GaIn3SSe3 (P3m1, #156), Hg replacing Ga, 1 in every 4 substituted by PBE+D3(BJ) => length of lattice vector a 3.960 angstrom, lattice parameter c 16.31 angstrom, ⟨dNN⟩ (dopant site, 4-fold coordination) 2.704 angstrom, relative change in volume per atom 0.513 %
MoS3SeW (P3m1, #156), neutral W vacancy, 24 atoms per supercell by PBE+D3(BJ) => average outward relaxation of the first-neighbor shell around the defect 0.011 angstrom, maximum atomic displacement in the host lattice 0.084 angstrom
Si4TaTi (C2, #5) by r²SCAN => length of lattice vector a 3.534 angstrom, lattice parameter b 13.74 angstrom, lattice parameter c 3.574 angstrom
PtS8SnZr2 (C2/m, #12) by HSE06@PBE => computed energy gap 1.34 eV
(001)-oriented orthorhombic palladium monogermanide surface, 12.7 Å thick by GGA-PBE => density of electronic states g(E) within roughly 0.2 eV on either side of the Fermi level 0.442 states/eV per atom
zinc-blende SiGe (F-43m), Bi substituting for Si, 12.5% Bi by GGA-PBE => computed highest occupied to lowest unoccupied eigenvalue gap 0.000 eV
Ge3Se3SnTe (Pm, #6) by r2SCAN+rVV10 => computed energy gap 0.85 eV
(11-20)-oriented Al4AsP2Sb surface (R3m, #160), 8.0 Å thick by r2SCAN+rVV10 => ionization energy 5.41 eV
GeSi4 (R3m), neutral Si vacancy (site 3 of 8), 30-atom cell, Ge-rich by WC (remark: doubtful: it includes the strain energy of another functional's geometry) => E_f 2.60 eV
2H-barium cobaltate by GGA-PBEsol => V/N 12.8 Å³ per atom [lab value: BaCoO3 (P-6m2): volume 13.11 Å³/atom (diffraction)]
Y2Sc2InN5 (I4mm), (110) surface, 9.4 Å film by MACE-MPA-0+D3(BJ) (machine-learned potential) => surface energy per unit area 1.36 J m⁻²
Hf4S5Se3 (Cm, #8) by r2SCAN+D3(BJ) => heat of formation -1.77 eV atom⁻¹
(001)-oriented Mg3O5Zn2 surface (Immm, #71), 7.5 Å thick by r²SCAN => conduction band minimum below the vacuum level 2.79 eV
MnPt3, thin (111)-oriented layer, ~9 Å thick by r²SCAN => vacuum work function 5.15 eV
2H-tungsten(IV) selenide (P6_3/mmc, #194), neutral interstitial Li atom, supercell size: 24 atoms, chemical potential limit: Se-rich by GGA-PBE (remark: doubtful: it includes the strain energy of another functional's geometry) => E_f 0.15 eV
WSi2, (110) film, about 11 Å thick by SCAN => vacuum work function 4.33 eV
Bi3GeScTe7 (P3m1, #156), neutral Bi vacancy (site 2 of 3), 36-atom host supercell, chemical potentials taken from the elemental phases by SevenNet-0 (machine-learned potential) (remark: doubtful: it includes the strain energy of another functional's geometry) => E_f 0.98 eV
Cd3Al2SnO8 (Cm), neutral Cd vacancy (site 2 of 3), 28-atom cell by PBEsol+D3(BJ) => total spin magnetic moment of the cell 1.999 μB, maximum site-projected spin moment 0.238 μB
nickel monoaluminide (NiAl) (C2/m, #12), (100) face, 16.0 Å thick by GGA-PBEsol => vacuum work function 4.53 eV [lab value: NiAl (CsCl structure (B2), Pm-3m): work function 4.81 eV ((110) face, photoemission low-energy cutoff)]
GeSi2Sn (P31m, #157) by r²SCAN => G_VRH 50.64 GPa, polycrystalline Young's modulus (Hill) 123.3 GPa, elastic constant C11 149.2 GPa, elastic constant C12 40.91 GPa, elastic constant C13 26.20 GPa, elastic constant C33 170.8 GPa
Cu2Co2AsSb (P4mm), neutral Cu vacancy (next to 4 As, 4 Co and 1 Sb), 24-atom cell by GGA-PBE => density of electronic states g(E) within roughly 0.4 eV on either side of the Fermi level 0.681 states/eV per atom, spin polarisation near the Fermi level 5.10 %, maximum site-projected spin moment 0.155 μB
B11 TiAu (P4/nmm), neutral B interstitial, 32-atom cell, Au-rich by PET-OMAD-S (machine-learned potential) => E_f 1.34 eV
Li2SnN2 (P-3m1), (11-20) surface, 9.8 Å film by GGA-PBEsol => surface energy per unit area 1.54 J m⁻²
Mo4Nb3 (C2/m, #12) by MACE-MPA-0 (machine-learned potential) => frequency of the lowest Γ-point optical mode (negative values denote imaginary frequencies) 123.5 cm⁻¹
α-boric oxide (P3_121, #152) by GGA-PBE => computed largest Eg near the Fermi energy 6.457 eV, computed highest occupied to lowest unoccupied eigenvalue gap 6.457 eV [lab value: band gap 9.0 eV (α, hexagonal)]
AlGaIn2P4 (P-42m, #111), neutral interstitial O atom, 32-atom host supercell, chemical potentials taken from the elemental phases by PW91 (remark: doubtful: it includes the strain energy of another functional's geometry) => E_f -1.84 eV
C4Hf7N4Zr (Fmm2, #42), neutral Hf vacancy (site 4 of 5), 32 atoms per supercell by GGA-PBE => density of electronic states g(E) within roughly 0.4 eV on either side of the Fermi level 0.155 states/eV per atom
β-Si3N4 (P63/m), (0001) surface, 4.4 Å film by HSE => conduction band minimum below the vacuum level 4.15 eV [lab value: Si3N4 (amorphous): electron affinity 2.1 eV]
Al5As3P2 (R3m, #160), neutral interstitial Li atom, 40-atom host supercell, chemical potentials taken from the elemental phases by GGA-PBEsol => E_f 0.14 eV
(001)-oriented O5TaV surface (P2_1/m, #11), 12.4 Å thick by GGA-PBEsol => conduction band minimum below the vacuum level 5.40 eV
half-Heusler AuScSn (F-43m, #216) by HSE => computed largest Eg near the Fermi energy 0.318 eV, computed highest occupied to lowest unoccupied eigenvalue gap 0.318 eV
zinc-blende CdS (F-43m) by LDA => V/N 24.4 Å³ per atom [lab value: volume 24.81 Å³/atom (diffraction)]